Within vdW-DF-cx, a neutral vacant germanium site (VGe) in tetragonal CGe2O2 in I-4m2 (25-atom cell) (remark: doubtful) is found to have a calculated widest gap in the density of states around E_F of 0.804 eV.
monoclinic BeCdTe3Zn in Cc was studied in DFT-PBEsol, where its m_h* (harmonic average over directions) equals 0.235 m0, its isotropic shear modulus μ (Hill approximation) equals 23.44 GPa, its Young's modulus E in the Hill approximation equals 60.74 GPa, its highest Γ-point phonon frequency of the simulation cell equals 454.1 1/cm, its alloy formation enthalpy from the Imm2 parent compounds BeZn2Te3 and BeCd2Te3 equals 3.639 meV/atom and its VRH Poisson's ratio equals 0.296.
An ultrathin sheet of GeSe2Sn was studied in DFT-PBEsol, where its a-axis length equals 4.068 Å, its lattice parameter b equals 4.244 Å, its mean nearest-neighbor separation equals 2.601 Å, its thickness t measured between outermost atomic centres equals 2.676 Å and its mean bond length at the Sn site for 5-fold coordination equals 2.891 Å.
Within PBE+D3(BJ), β-GaSe in P63/mmc is found to have a mean atomic volume of 24.6 Å³ per atom. In the lab, it shows a volume of 24.13 Å³/atom (diffraction).
A neutral lithium-on-gallium antisite (LiGa) in rhombohedral Ga2Li3 in R-3m (35-atom cell) was studied in DFT-PBEsol, where its mean radial displacement of the defect's first coordination shell (positive outward) equals 0.020 Å and its maximum host-atom displacement equals 0.071 Å.
Within HSE06@PBE, the (110) surface of BeSnP2 in I-42d (3.8 Å film) is found to have a calculated minimum direct energy gap of 2.144 eV.
Within AM05, a neutral vacant zirconium site (VZr) in orthorhombic H2TiZr in Pmmm (32-atom cell, from the pure elements) (remark: doubtful: it includes the strain energy of another functional's geometry) is found to have a ΔE_f of 2.80 eV.
monoclinic GeO8Si3 in C2 was studied in HSE06@PBE, where its calculated energy band gap equals 6.86 eV.
The (11-20) surface of Tl3Cl2I in P-6m2 (6.9 Å film) was studied in DFT-PBE, where its surface energy σ equals 0.11 J/m2.
Within DFT (LDA), a neutral Ga vacancy in Ag2AlGaS4 in I-4 (32-atom cell, from the pure elements) (remark: doubtful: it includes the strain energy of another functional's geometry) is found to have a ΔE_f of 4.70 eV.
Within PBE+D3(BJ), V2CO2 in I-4m2 is found to have a mean atomic volume of 11.9 Å³ per atom.
A neutral lanthanum-on-cobalt antisite (LaCo) in tetragonal B2Co2La in I4/mmm (25-atom cell) was studied in DFT-PBEsol, where its mean radial displacement of the defect's first coordination shell (positive outward) equals 0.431 Å and its maximum host-atom displacement equals 0.446 Å.
The (100) surface of LaCuAl3 in I4mm (4.3 Å film) was studied in DFT-PBEsol, where its mean nearest-neighbor separation equals 2.580 Å, its slab thickness between the outermost nuclei equals 2.372 Å and its closest atom–atom distance equals 2.409 Å.
Within PET-OMAD-S (machine-learned potential), a (1 0 1)-oriented surface of tetragonal Bi2O2Se in I4/mmm (3.7 Å film) is found to have a surface energy σ of 0.43 J/m2.
Within DFT-r2SCAN, the (100) surface of Ta5MoC6 in C2/m (9.4 Å film) (remark: doubtful: it includes the strain energy of another functional's geometry) is found to have a surface energy σ of 3.22 J/m2.
hexagonal CHf3N2 in P6_322 was studied in DFT-PBEsol, where its ΔE_f equals -1.58 eV atom⁻¹.
The (110) surface of L10 NiPt in P4/mmm (7.6 Å film) was studied in PET-OMat-S (machine-learned potential), where its surface energy σ equals 2.13 J/m2.
Within PET-MAD-S 1.6 (machine-learned potential), cubic In4NP3 in P-43m is found to have an isotropic shear modulus μ (Hill approximation) of 29.62 GPa, a Young's modulus E in the Hill approximation of 78.89 GPa, an alloy formation enthalpy from the F-43m parent compounds InP and InN of 95.28 meV/atom, a VRH Poisson's ratio of 0.332, an empirical-model Hv of 4.473 GPa and a longitudinal sound velocity v_l (polycrystalline) of 4.775 km/s.
Within PW91, a neutral Al vacancy (next to 6 Al, 2 Cu and 4 Mo) in Mo2CuAl5 in P4/mmm (32-atom cell) is found to have a density of states N(E) averaged over approximately E_F ± 0.4 eV of 0.360 states/eV per atom.
A neutral Zr-on-Sn antisite in Zr3Sn in Fm-3m (32-atom cell) was studied in DFT-PBEsol, where its mean radial displacement of the defect's first coordination shell (positive outward) equals 0.022 Å and its maximum host-atom displacement equals 0.034 Å.
YP2 in Pnma was studied in DFT-PBEsol, where its density of states N(E) averaged over approximately E_F ± 0.4 eV equals 0.449 states/eV per atom.
Within DFT (LDA), the (11-20) surface of InAlNSb in R3m (7.7 Å film) is found to have a surface energy σ of 0.41 J/m2.
trigonal BiCu3Sn2 in P-3m1 was studied in WC, where its density of states N(E) averaged over approximately E_F ± 0.4 eV equals 0.401 states/eV per atom.
The neutral gallium self-interstitial (Ga_i) in β-Ga2Se3 (30-atom cell, Se-rich) was studied in PET-OMat-S (machine-learned potential), where its ΔE_f equals 2.76 eV.
Within DFT (LDA), the (11-20) surface of NiHgAl4 in R-3m (6.2 Å film) is found to have a density of states N(E) averaged over approximately E_F ± 0.2 eV of 0.459 states/eV per atom.
Within DFT-PBE, Li3VO4 in Pmn21 is found to have an a-axis length of 6.349 Å, a lattice parameter b of 5.473 Å and a lattice parameter c of 5.003 Å. In experiments on it, a = 6.336, b = 5.456, c = 4.96 Å (powder X-ray diffraction, on the paper's own axes).
Within DFT-PBE, boron on the nitrogen site (BN) in trigonal CN2Ti3 in P-3m1 (5.56% B) is found to have a density of states N(E) averaged over approximately E_F ± 0.4 eV of 0.350 states/eV per atom.
Within PBE+D3(BJ), a (11-20)-oriented surface of trigonal AsIn3PSb in P3m1 (6.5 Å film) is found to have a calculated energy band gap of 0.41 eV.
A (0 1 0)-oriented surface of mohite (Cu2S3Sn) (11.4 Å film) was studied in r²SCAN+rVV10 (remark: doubtful: it includes the strain energy of another functional's geometry), where its surface energy σ equals 0.66 J/m2.
A neutral silver-on-gold antisite (AgAu) in sylvanite AgAuTe4 (24-atom cell, from the pure elements) was studied in PET-OMAD-S (machine-learned potential), where its ΔE_f equals 0.30 eV.
Within DFT-PBE, aluminum on the silicon site (AlSi) in rhombohedral Ge3Si in R3m (1 in 7) (remark: doubtful: it includes the strain energy of another functional's geometry) is found to have a substitutional energy of 0.24 eV.
A (1 0 0)-oriented surface of monoclinic Al3Co2 in C2/m (11.1 Å film) was studied in DFT-PBE, where its density of states N(E) averaged over approximately E_F ± 0.2 eV equals 0.586 states/eV per atom.